Computed values

GGA-PBE gives Zr2HfGeSi2N8 (Pm) a mean Ge–neighbor distance (4 nearest neighbors) of 1.878 angstrom and a mean Zr–neighbor distance (4 nearest neighbors) of 2.070 angstrom.
PET-OMat-S (machine-learned potential) predicts that CaSiGe (R3m) has a K_0 of 53 GPa.
PET-MAD-S 1.6+D3(BJ) (machine-learned potential) gives B1 CaSe a V/N of 25.7 Å^3/atom.
GGA-PBEsol predicts that the (11-20) surface of InGaPSb (P3m1) (4.2 Å film) has a CBM depth below vacuum of 3.75 eV.
PET-MAD-S 1.6 (machine-learned potential) gives Al3ScY2N6 (C2/m) a K_0 of 191 GPa.
GGA-PBE gives the (100) surface of Pd2SrAs2 (P4/nmm) (6.7 Å film) an average DOS within approximately ±0.2 eV of the Fermi level of 0.741 states/eV per atom.
PET-OMat-S (machine-learned potential) gives ZnNaH3 (Pm-3m) a shear modulus (VRH average) of 27.29 GPa, a Young's modulus E in the Hill approximation of 69.08 GPa, a C11 of 77.54 GPa, a C12 of 34.94 GPa and a C44 of 32.21 GPa.
GGA-PBEsol gives a K atom occupying a Ba lattice site (K_Ba) in cubic BaCl2 (12.5% K) (remark: doubtful) a net magnetic moment of the simulation cell (spin only) of 0.293 μB and a highest spin moment of any atom of 0.024 μB.
LDA gives Mg3Cd (P63/mmc) a V/N of 20.9 Å^3/atom.
SevenNet-0 (machine-learned potential) gives the (010) surface of NiPtGe2 (P2_1/m) (7.2 Å film) a surface energy per unit area of 0.90 J/m^2.
GGA-PBE gives theta-Al2O3 a formation energy from the elements of -2.98 eV atom⁻¹. As measured, Al2O3 (α, R-3c) has a formation enthalpy of -1675.7 kJ/mol, or -3.4735 eV/atom.
r²SCAN gives the (11-20) surface of ordered ZnS0.75Se0.25 (P3m1) (9.6 Å film) a surface energy per unit area of 0.44 J/m^2.
GGA-PBEsol predicts that Ga3P2N (Cmc2_1) has a mean P–neighbor distance (4 nearest neighbors) of 2.349 angstrom.
GGA-PBE predicts that an O atom occupying a N lattice site (O_N) (next to 3 Zr) in Zr3Si3N8 (R3) (1 in 16) (remark: doubtful: the moment doesn't fit the electron count, so bands are partly filled on this k-mesh) has a net magnetic moment of the simulation cell (spin only) of 0.848 μB and a highest spin moment of any atom of 0.084 μB.
GGA-PBEsol gives the (001) surface of CuZr2 (I4/mmm) (16.6 Å film) an average DOS within approximately ±0.2 eV of the Fermi level of 1.292 states/eV per atom.
GGA-PBEsol gives the (11-20) surface of Cd3Se2Te (P3m1) (8.8 Å film) a mean NN distance of 2.625 angstrom, a separation of the film's two opposite outermost atomic planes of 7.516 angstrom and a minimum atomic pair distance r_min of 2.582 angstrom.
HSE predicts that a 2D form of Sb8PTe11 (remark: doubtful) has an E_vac − E_F of 5.28 eV.
GGA-PBE predicts that a neutral Si antisite on the C site (Si_C) (site 5 of 6) in SnSi5C6 (P3m1) (36-atom cell, from the pure elements) has a ΔE_f of 2.29 eV.
GGA-PBE predicts that a neutral Si antisite on the N site (Si_N) (next to 3 Si) in ordered Ge0.5Si2.5N4 (I-4) (28-atom cell, from the pure elements) has a ΔE_f of 6.95 eV.
GGA-PBEsol predicts that a slab cut parallel to the (001) plane of PaC2 (about 9 Å thick) has an E_vac − E_F of 4.51 eV.
LDA predicts that the neutral Re vacancy (V_Re) in MoRe3O12 (Im-3m) (32-atom cell) (remark: doubtful) has an average DOS within approximately ±0.4 eV of the Fermi level of 0.424 states/eV per atom.
PBE+D3 predicts that a 2D form of beta-GaSe (4 layers) has an ionization potential of 5.22 eV. When GaSe (phase not stated) is measured, the ionisation energy is 5.4 eV.
GGA-PBEsol gives rubidium-site potassium in RbFe₂As₂ (I4/mmm, #139) (1 of 5 replaced) an energy of substitution of -0.01 eV.
r²SCAN gives MnP-type CrP (remark: doubtful: it includes the strain energy of another functional's geometry) a formation energy from the elements of -0.41 eV atom⁻¹. Experiment gives it a formation enthalpy of -124.2 kJ/mol (298.15 K, chemical vapour transport equilibria).
RPBE predicts that the (010) surface of Ta2O5 (Cmmm) (19.5 Å film) has a CBM depth below vacuum of 4.43 eV. Measurements on Ta2O5 (phase not stated) find an electron affinity of 3.3 eV.
PET-MAD-S 1.6 (machine-learned potential) gives the (010) surface of IrTiSi2 (P2_1/m) (6.0 Å film) a surface energy per unit area of 1.54 J/m^2.
revPBE gives a slab cut parallel to the (10-10) plane of ReTiSi (about 8 Å thick (on the ordered crystal's own axes), with W for the outermost Re) an average DOS within approximately ±0.2 eV of the Fermi level of 0.891 states/eV per atom.
PBE+D3(BJ) gives Zr2HfS6 (C2/m) a unit-cell edge length a of 13.05 angstrom, a lattice parameter b of 3.623 angstrom, a lattice parameter c of 8.487 angstrom and an interaxial angle β in the conventional cell of 103.6 degrees.
GGA-PBE gives the neutral Sn vacancy (V_Sn) (next to 4 Sn) in ordered Ge0.125Sn0.875 (P-43m) (32-atom cell) an average DOS within approximately ±0.4 eV of the Fermi level of 0.330 states/eV per atom.
MACE-MPA-0 (machine-learned potential) predicts that ordered Sn0.5Ge0.25Si0.25 (C2/m) has a V/N of 27.7 Å^3/atom.
GGA-PBEsol predicts that OsO2 (P4_2/mnm) has a c-axis resistivity–mean free path product of 15.90 10⁻¹⁶ Ω m².
HSEsol predicts that an Ag atom occupying a Cd lattice site (Ag_Cd) in CdMgSTe (P3m1) (under +1% of biaxial strain in the (0001) plane (on the ordered crystal's own axes), 25% Ag) has a theoretical largest spacing between adjacent energy levels near the Fermi level of 1.574 eV and a theoretical HOMO-LUMO energy gap ΔE_HL of 0.000 eV.